Computed values

PBE predicts that half-Heusler YNiSb (biaxially strained by +1.2% in the (001) plane) has an energy relative to the unstrained cell of 3.895 meV/atom and a mean in-plane stress, positive in tension of 2.339 GPa.
PBEsol gives Ta2RuCu [I4/mmm] a lowest optical phonon at the zone centre (negative if imaginary) of 109.6 cm⁻¹, a resistivity from phonons at 300 K (in the basal plane) of 26.01 μΩ cm, a resistivity from phonons at 300 K (along c) of 30.94 μΩ cm, an electron-phonon coupling constant λ of 0.815 and an electrons' mean free path at 300 K of 3.584 nm.
PBE predicts that rutile-type PdF2 [P42/mnm] has a density of states within about 0.2 eV of the Fermi level of 0.811 states/eV per atom.
RPBE gives ordered Sn0.25Si0.75 [P3m1] (biaxially strained by -1.6% in the (0001) plane) a volume of 23.8 Å³/atom.
PBEsol gives ordered In0.75Al0.25N [P3m1] a lowest optical phonon at the zone centre (negative if imaginary) of 66.02 cm⁻¹, a mean lattice thermal conductivity at 300 K of 54.60 W/(m K), a lattice thermal conductivity across the c axis at 300 K of 62.53 W/(m K), a lattice thermal conductivity along the c axis at 300 K of 38.75 W/(m K) and a mean lattice thermal conductivity at 300 K with a single isotope of each element of 54.97 W/(m K).
PBEsol predicts that Ti2RuAl [P4/mmm] has a density of states within about 0.2 eV of the Fermi level of 0.969 states/eV per atom, a mean Fermi velocity of 2.236 10⁵ m/s, a shear modulus (Hill average) of 53.73 GPa, a Young's modulus (Hill average) of 145.0 GPa, an elastic constant C11 of 226.5 GPa and an elastic constant C12 of 125.9 GPa.
PBE gives TaIrNiAl [P4mm] (remark: doubtful: it includes the strain energy of another functional's geometry) a formation energy of -0.60 eV/atom.
LDA predicts that bromellite (BeO) has a mean electron effective mass of 0.66 m_e.
PBEsol gives CoAl [R-3m] a volume of 11.2 Å³/atom.
PET-OMAD-S (machine-learned potential) gives cubic Mg2Sn a volume of 25.5 Å³/atom. Experiment gives it a volume of 25.80 Å³/atom (diffraction).
LDA gives K2PdBr4 [P4/mmm] a volume of 30.2 Å³/atom. In experiments on it, the volume is 33.79 Å³/atom (diffraction).
PBE0 gives NaCl-type BaS a theoretical band gap of 3.96 eV. Experimentally, it has a band gap of 3.8 eV (rock salt).
PBEsol predicts that ordered AlSb0.5P0.5 [R-3m] has a volume of 19.3 Å³/atom.
PBE predicts that HfTaC2 [P4/mmm] (1 + 1 superlattice) has a density of states within about 0.4 eV of the Fermi level of 0.264 states/eV per atom, a Drude plasma energy (mean over directions) of 6.509 eV, a Drude plasma energy (in the basal plane) of 6.351 eV, a Drude plasma energy (along c) of 6.814 eV, a resistivity times mean free path, ρλ (mean over directions) of 9.849 10⁻¹⁶ Ω m² and a resistivity times mean free path, ρλ (in the basal plane) of 10.31 10⁻¹⁶ Ω m².
PBEsol predicts that fluorite-type LaH2 [Fm-3m] (pressurized to 5 GPa) has an electron-phonon coupling constant λ of 0.200 and an electrons' mean free path at 300 K of 11.00 nm.
r2SCAN gives L12 PdCu3 (+1.6% biaxial strain parallel to (001), zero out-of-plane strain) a theoretical band gap of 0.00 eV. Measurements on unstrained PdCu3 (Fm-3m) find a band gap of 0 eV (a metal, no gap).
r2SCAN gives Ag2CuIn [I-4m2] a formation energy of 0.03 eV/atom.
PBEsol predicts that rock-salt HfC [Fm-3m] has a density of 12.94 g/cm³, a mean distance to the nearest neighbour of 2.304 Å, a lattice constant a of 4.607 Å and a mean distance from the Hf site to its 6 nearest neighbours of 2.304 Å. As measured, HfC (Fm-3m) has a density of 12.67 g/cm³ (rock salt, theoretical density) and a = 4.64 Å.
revTPSS predicts that ordered BaSe0.5S0.5 [P4/mmm] has a volume of 34.8 Å³/atom.
PET-OMAD-S (machine-learned potential) gives zinc-blende CdS [F-43m] (biaxially strained by +4.5% in the (001) plane) a volume of 25.1 Å³/atom. When unstrained CdS (F-43m) is measured, the volume is 24.81 Å³/atom (diffraction).
PBEsol predicts that zinc-blende ZnO (pressurized to 5 GPa) has a volume of 11.4 Å³/atom. Measurements on ZnO (P63mc) at ambient pressure find a volume of 11.90 Å³/atom (293 K, diffraction).
r2SCAN gives Ta3Ru2Ti [P4/mmm] a bulk modulus of 225 GPa.
rVV10 predicts that RuPtAgGa [F-43m] has a density of states within about 0.2 eV of the Fermi level of 0.976 states/eV per atom and a mean Fermi velocity of 3.259 10⁵ m/s.
LDA predicts that zinc-blende SiGe [F-43m] (-1.6% biaxial strain in the (001) plane) has an energy relative to the unstrained cell of 5.317 meV/atom and a mean in-plane stress, positive in tension of -2.582 GPa.